Computed values

crystal & space group & system & theory & remark & result & experiment \\
\hline
EuMgPd intermetallic & Pnma & - & BEEF-vdW & - & E_f -0.6 eV atom⁻¹ & - \\
Ti₂MoZn intermetallic & P4/mmm & (110) face & r2SCAN & - & workfunction 4.5 eV & - \\
WRu₂Be intermetallic & Fm3̄m & - & r2SCAN & - & bulk modulus B0 290 GPa & - \\
dolomite-type MgSn(BO₃)₂ & - & - & HSE06 & - & atomic volume 10 Å3/atom & volume = 9.55 Å³/atom (diffraction) \\
Sc₇Au₂Te₂ (scandium gold telluride) & Imm2 & - & r2SCAN+rVV10 & - & bulk modulus B0 82 GPa & - \\
TiNb₂Mo intermetallic & Immm & - & r2SCAN & - & atomic volume 17 Å3/atom & - \\
MoB-type WB (001) & - & slab: large & RPBE & - & ΔE_H (RPBE) -0.41 eV; *OH adsorption energy ΔE from RPBE -0.219 eV; RPBE ΔΔE_ads (H − OH) -0.19 eV & - \\
CrBe₁₅Si₁₆As₃₂ & I4̄ & - & r2SCAN & - & largest atomic magnetic moment 3.25 μB; magnetization 0.04 T; energy gain of the FM state over the most stable alternative spin configuration 3 meV per magnetic atom & - \\
DyMg2Cu9 & P63/mmc & (10-13) surface & r2SCAN & - & surface energy σ 1.5 J/m^2 & - \\
Sr2ScGaO5 & Ima2 & N on O's site & r2SCAN+rVV10, against HSE06's band edges & - & depth of the defect's deepest level from the nearer band edge 1.55 eV; donor transition level below the conduction band minimum 3.84 eV; acceptor level above the VBM 1.55 eV; classical carrier capture barrier ΔEb 0.95 eV; acceptor-related photoluminescence band maximum ħω_max 1.96 eV & - \\
Pd₁₅TiSe₃₂ (palladium titanium selenide) & P1 & - & r2SCAN & the magnetic order is undecided & largest atomic magnetic moment 0.67 μB; magnetization 0.02 T; absolute spin polarisation at the Fermi level 37 %; energy gain of the FM state over the most stable alternative spin configuration 0.0 meV per magnetic atom & - \\
NbSbO₄ & Pbcn & - & r2SCAN & - & atomic volume 14 Å3/atom & NbSbO4 (Pna21): volume = 13.47 Å³/atom (diffraction) \\